Simulation summary

AM05 run on PtSnGe (F-43m) finished: minimum optical phonon frequency ω_min at the Γ point (imaginary modes negative) = 140.0 1/cm
DFT-HSE06 run on Zn6Pd3TiZr2 (Imm2) finished: theoretical band gap = 0.00 eV
DFT (LDA) run on GaInSSe (P3m1) finished: theoretical band gap = 0.35 eV
PET-MAD-S 1.6 (machine-learned potential) run on Ir2ZrSc (C2/m) finished: cell volume per atom = 17.3 A^3/atom
PBEsol+SOC run on PbFeO3 (Pm-3m) finished: electronic density of states near the Fermi level (within about 0.2 eV) = 0.296 states/eV per atom, largest atomic spin magnetic moment = 2.828 Bohr magnetons, maximum absolute site-resolved orbital moment m_orb = 0.030 Bohr magnetons [observed: PbFeO3 (charge-ordered orthorhombic perovskite superstructure, Cmcm): ordered moment 3.8 μB (for Fe, 2 K, neutron powder diffraction)]
DFT-r2SCAN run on anticotunnite dilithium sulfide, -1.5% equibiaxial strain in (100), other strain components zero finished: minimum optical phonon frequency ω_min at the Γ point (imaginary modes negative) = 95.42 1/cm, ε∞ (isotropic average) = 4.124, static refractive index n(0) averaged over directions = 2.031
PBEsol+U+D3(BJ)-ATM run on VNO5 (P4/nmm) finished: bulk modulus B = 83 GPa
EAM (force field) run on TiMo2Al9 (Fmmm) (remark: doubtful: it relaxed to a cell whose proportions differ from the given one's by over 8%) finished: minimum optical phonon frequency ω_min at the Γ point (imaginary modes negative) = 51.16 1/cm
DFT-HSE06 run on AlW3Nb4 (Pmmm) finished: formation energy per atom = -0.12 eV/atom
WC run on TaW2 (Cmmm) finished: electronic density of states near the Fermi level (within about 0.2 eV) = 0.431 states/eV per atom
OFR2 run on AlB2P3 (P3m1), -0.75% [0001] uniaxial strain finished: cell volume per atom = 14.4 A^3/atom
DFT-PBEsol run on IrPt5Ni3 (P31m) (remark: without LO-TO splitting) finished: top zone-centre optical mode = 261 1/cm